r²SCAN run on YGaSnSi (space group P4/mmm) finished: lattice parameter a = 4.312 Å, c = 9.099 Å, mass density = 5.995 g/cm3, average distance from each atom to its closest neighbor = 2.896 Å, shortest center-to-vertex distance in the Sn coordination polyhedron = 3.049 Å, distance from Sn to its farthest first-shell neighbor = 3.518 Å
vdW-DF-cx run on Pt3PdSe8 (space group R-3m), +3.6% shear, axes [11-20] and [0001] finished: average DOS within approximately ±0.4 eV of the Fermi level = 0.169 states/eV per atom
MS1 run on B2 IrAl, uniaxially strained by +1% along [110] finished: mean atomic volume = 13 Å^3/atom
GGA-PBEsol run on TiGeO4 (space group I-4) finished: computed electronic band gap = 4.1 eV
N12 run on CsVCl3 (space group P63/mmc), (0001) biaxial strain, ε = +1% (remark: doubtful: the run may have ended in a false, metastable or unconverged electronic or spin state) finished: mean atomic volume = 27 Å^3/atom; vs measured: unstrained CsVCl3 (P63/mmc): volume = 27.28 Å³/atom (diffraction)
HSE run on NaSO4 (space group P-1) finished: mean atomic volume = 13 Å^3/atom; vs measured: volume = 12.66 Å³/atom (150 K, diffraction)
PET-OMat-S (machine-learned potential) run on Sc2PdSb3 (space group P-4m2) finished: polycrystalline shear modulus in the Voigt-Reuss-Hill approximation = 16.45 GPa, isotropic Young's modulus in the Voigt–Reuss–Hill (VRH) scheme = 45.44 GPa, C11 = 87.93 GPa, C12 = 82.39 GPa, C13 = 41.53 GPa, C33 = 80.79 GPa
GGA-PBEsol run on ordered Ta3W0.5Mo0.5 (space group Fmmm) finished: mean atomic volume = 17 Å^3/atom
HSE run on InGa3Al3As7 (space group R3m), (0001) biaxial strain, ε = -0.75% finished: electron effective mass m* = 0.09 m_e
GGA-PBEsol run on AlGa2N3 (space group Cmc21), uniaxially strained by -4.5% along [001] finished: direction-averaged hole mass m_h (harmonic mean) = 0.542 m_e, E_strain = 23.99 meV per atom, uniaxial stress (+ tensile, − compressive) = -14.74 GPa
MACE-MPA-0 (machine-learned potential) run on PdNi6Si4 (space group P3m1) finished: polycrystalline shear modulus in the Voigt-Reuss-Hill approximation = 34.25 GPa, isotropic Young's modulus in the Voigt–Reuss–Hill (VRH) scheme = 96.02 GPa, C11 = 254.3 GPa, C12 = 180.3 GPa, C13 = 122.9 GPa, C33 = 172.3 GPa
r2SCAN+D3(BJ) run on A15 V3Pd finished: average DOS within approximately ±0.2 eV of the Fermi level = 1.492 states/eV per atom